First-principles data

Calculations on NaSnP (P63mc) with rev-vdW-DF2 (remark: without LO-TO splitting) yield a highest optical phonon frequency at Γ of 313 cm⁻¹.

Calculations on La2Ta3NbIr4 (C222) with PBEsol yield a DOS near EF (about ±0.4 eV) of 0.631 states/eV per atom, a VRH shear modulus G of 57.17 GPa, a Young's modulus E in the Hill approximation of 153.9 GPa, a highest Γ-point phonon frequency of the simulation cell of 246.5 cm⁻¹, a formation energy referenced to the I4/mmm phases of LaTa2Ir2 and LaNb2Ir2 of 0.551 meV per atom and a Poisson's ratio νH in the Hill approximation of 0.346.

With PBEsol, we obtain for Ca8CoPt (Fm-3m) a formation energy from the elements of -0.12 eV/atom.

Calculations on YScO3 (Imma) with r²SCAN yield a unit-cell edge length a of 5.605 Å, a cell parameter along the b axis of 8.101 Å, a unit cell dimension c of 5.509 Å, a calculated density of 4.829 g/cm3, a mean distance to the closest neighbouring atom of 2.109 Å and a shortest Sc–X distance (X in the first shell) of 2.063 Å. Experiment gives YScO3 (perovskite, Pnma) a density of 4.931 g/cm³ (from unit-cell volume).

With r²SCAN, we obtain for MoCoRh5Ge (Pmmm) (remark: without LO-TO splitting) a highest optical phonon frequency at Γ of 259 cm⁻¹.

With PBEsol, we obtain for Ta2NiAl3 (R-3m) a K0 of 181 GPa.

Calculations on Ag9Li (P4/mmm) (on the lattice of Ag9Cu) with GFN1-xTB (tight binding) yield a min. optical phonon freq. at Γ (imag. as negative) of 22.96 cm⁻¹.

With MACE-MPA-0 (machine-learned potential), we obtain for InGaAl2N4 (Cm) a formation energy from the elements of -0.81 eV/atom.

With PBEsol, we obtain for CoNiAgIr (Pmm2) (under uniaxial strain of -0.5% in the [010] direction) a cell volume per atom of 13.1 Å³ per atom.

With PBEsol, we obtain for AgSc2Au (Fm-3m) (on the lattice of MgSc2Au) a DOS near EF (about ±0.2 eV) of 0.818 states/eV per atom, a mean Fermi speed of 4.048 10⁵ m/s, a ħω_p (directional average) of 4.420 eV and an orientationally averaged ρλ figure of merit of 12.06 10⁻¹⁶ Ω m².

With SevenNet-l3i5 (machine-learned potential), we obtain for Cd5Se4Te (I4/m) a stiffness matrix element C44 of 23.74 GPa, a highest Γ-point phonon frequency of the simulation cell of 153.4 cm⁻¹, a Poisson's ratio νH in the Hill approximation of 0.317, an isotropic aggregate VP of 3.723 km s⁻¹, a vt (polycrystal) of 1.927 km s⁻¹ and a ΘD (elastic) of 220.3 K.

Calculations on spinel Si3N4 ([001], [110] shear strain component = +5.4%) with HSE06 yield a calculated Eg^dir of 4.043 eV. Experiment gives unstrained Si3N4 (cubic spinel, Fd-3m) a band gap of 4.8 eV (powder, soft X-ray absorption and emission spectroscopy).

With EV93, we obtain for GeSiO4 (Cmmm) ((001) plane strained biaxially by -3%, remaining dimensions unchanged) a calculated Eg^dir of 4.333 eV.

With SevenNet-0 (machine-learned potential), we obtain for Ta3Nb2N5 (P-6m2) a VRH shear modulus G of 152.4 GPa, a Young's modulus E in the Hill approximation of 396.6 GPa, a stiffness matrix element C11 of 484.2 GPa, a stiffness matrix element C12 of 218.8 GPa, a stiffness matrix element C13 of 220.0 GPa and a stiffness matrix element C33 of 765.4 GPa.

With PBEsol, we obtain for Ta3WMo2 (P4/mmm) a formation energy from the elements of -0.16 eV/atom.

With PBEsol, we obtain for Ac2Lu2Te5S (Cm) (biaxial ε∥ = -1.6%, (010) plane) a min. optical phonon freq. at Γ (imag. as negative) of 38.83 cm⁻¹.

With r²SCAN, we obtain for Zr2S (P-3m1) a cell volume per atom of 20.3 Å³ per atom.

Calculations on SiSe2F5 (C2/m) (+1.5% shear strain between [100] and [010]) with rVV10 (remark: without LO-TO splitting) yield a highest optical phonon frequency at Γ of 780 cm⁻¹.

With r²SCAN, we obtain for BaSrBeAs2 (Cmc21) (remark: without LO-TO splitting) a highest optical phonon frequency at Γ of 511 cm⁻¹.

With vdW-DF2, we obtain for MgSc3Ru2 (P4/mmm) a formation energy from the elements of -0.54 eV/atom.

With PBEsol0, we obtain for BiSbSeTe2 (P2/m) (remark: doubtful: it includes the strain energy of another functional's geometry) a formation energy referenced to the R-3m phases of Sb2SeTe2 and Bi2SeTe2 of 1.675 meV per atom.

Calculations on SnGeO2 (P4/nmm) (under uniaxial strain of -1% in the [100] direction) with r2SCAN+rVV10 yield a unit cell dimension c of 9.100 Å, a calculated density of 6.032 g/cm3, a mean distance to the closest neighbouring atom of 2.128 Å, a shortest Sn–X distance (X in the first shell) of 2.184 Å, a maximum distance from Sn to its first-shell neighbors of 2.193 Å and an average lateral strain of 0.495 %.

Calculations on GaAl3N4 (R-3m) with MN15 yield a calculated Eg^dir of 7.580 eV. As measured, Al0.75Ga0.25N (alloy, wurtzite, P63mc) has a band gap of 5.25 eV (film, 300 K, deep-UV photoluminescence).

Calculations on beta-Ga2O3 (under uniaxial strain of +1% in the [010] direction) with GFN1-xTB (tight binding) yield a ΔE vs. the undeformed cell of 0.499 meV per atom and a stress along the uniaxial loading direction (positive for tension) of 1.473 GPa.

Calculations on Ti6ZnSn (Pm-3) (using the Ti6ZnGa cell parameters) with r²SCAN yield a resistivity ρ at 300 K of 73.0 μΩ cm.

Calculations on BaCa4Bi2O2 (Pmm2) with MACE-MPA-0 (machine-learned potential) (remark: doubtful: the cell and its end members may not have kept one structure) yield a formation energy referenced to the P4/mmm phases of Ba5Bi2O2 and Ca5Bi2O2 of 44.23 meV per atom.

With HSE06, we obtain for NiSn (P63/mmc) a cell volume per atom of 16.9 Å³ per atom. When it is measured, the volume is 18.18 Å³/atom (diffraction).

Calculations on LaYLuF3Br6 (Cm) with rVV10 yield a formation energy from the elements of -2.85 eV/atom.

Calculations on Ta2WMo (Fm-3m) with HSE06 yield a DOS near EF (about ±0.2 eV) of 0.659 states/eV per atom and a mean Fermi speed of 7.341 10⁵ m/s.

Calculations on AlN (F-43m) (+2% biaxial strain in the (001) plane) with LDA yield a cell volume per atom of 10.3 Å³ per atom. Experimentally, unstrained AlN (P63mc) has a volume of 10.43 Å³/atom (diffraction).

With PBEsol+D3(BJ), we obtain for P (R-3m) (at 2 GPa) a cell volume per atom of 17.4 Å³ per atom. Measurements on P (Cmce) at ambient pressure find a volume of 19.03 Å³/atom (293 K, diffraction).

With r²SCAN, we obtain for Pd8Te (I4/mmm) (+2% strain along the [001] axis, no transverse cell relaxation) a mean distance to the closest neighbouring atom of 2.758 Å, a shortest Pd–X distance (X in the first shell) of 2.756 Å and a maximum distance from Pd to its first-shell neighbors of 2.865 Å.